K2AgNbS4 (Fddd): theory against experiment

Volume. Calculations give 29.18 Å³/atom with SevenNet-l3i5 (machine-learned potential), 29 Å³/atom with DFT (PBE), 27.97 Å³/atom with DFT (r2SCAN), 27.87 Å³/atom with PET-MAD-S 1.6 (machine-learned potential), 31.04 Å³/atom with revPBE and 26.93 Å³/atom with r²SCAN+rVV10. Measurements give 27.62 Å³/atom (diffraction).